Computed values

Q: What does r2SCAN give for Mn5Fe [Cm, no. 8] ((100)-plane biaxial strain: -1.6%)?
A: The cell volume per atom is 10.1 Å³ per atom.

Task: estimate the HSE06 result for PbGe2Si5 [Pmm2, no. 25] (at 8 GPa).
Answer: calculated energy band gap 0.23 eV

Q: What does PET-OMat-S (machine-learned potential) give for Mg3La3Pt2Pd [P-62m]?
A: The cell volume per atom is 23.9 Å³ per atom.

Q: What does DD-r2SCANH give for SrNb2O6 [P-31m] (-1.6% biaxial strain in the (0001) plane)?
A: The calculated energy band gap is 6.35 eV.
In experiments on unstrained SrNb2O6 (P21/c), the band gap is 4.18 eV (powder, UV-vis diffuse reflectance absorption edge).

Q: What does r2SCAN give for sodium antimonate [Cmcm, no. 63] (+2% [010] uniaxial strain) (remark: doubtful)?
A: The reciprocal of the direction-averaged inverse hole effective mass is 1.490 mₑ.

Task: estimate the PBEsol result for BaTaP2 [R-3m, no. 166].
Answer: elastic stiffness constant C13 69.89 GPa, elastic stiffness constant C33 178.5 GPa, elastic stiffness constant C44 82.82 GPa, ν_VRH 0.261, aggregate compressional wave velocity V_P 4.717 km s⁻¹ and speed of sound (shear waves, polycrystal) 2.683 km s⁻¹

Task: estimate the r2SCAN+D3(BJ) result for ScBr2I [C2/m, no. 12] ((001)-plane biaxial strain: +1.2%).
Answer: calculated energy band gap 2.77 eV

Q: What does PBEsol give for Ca2FeRu3Si2P2 [Iba2, no. 45]?
A: The ΔE_f is -0.84 eV atom⁻¹.

Q: What does r2SCAN give for TaGeW2Si2 [Amm2]?
A: The cell parameter a is 3.351 Å, the unit-cell edge length b is 4.292 Å, the c is 12.54 Å, the mass per unit volume is 12.48 g/cc, the avg. NN distance r_NN is 2.576 Å and the shortest bond length from Ge to its first coordination sphere is 2.636 Å.

Q: What does r2SCAN give for HfTi2S6 [C2/m, no. 12]?
A: The ΔE_f is -1.36 eV atom⁻¹.

Task: estimate the r2SCAN+rVV10 result for FeCoPI [Pmm2, no. 25].
Answer: mass per unit volume 6.096 g/cc, avg. NN distance r_NN 2.229 Å, cell parameter a 3.696 Å, unit-cell edge length b 3.734 Å, c 5.382 Å and average distance from the I site to its 4 nearest neighbors 2.460 Å

Q: What does HSE06+D3(BJ) give for SnAu2Br8 [P-1]?
A: The calculated energy band gap is 0.47 eV.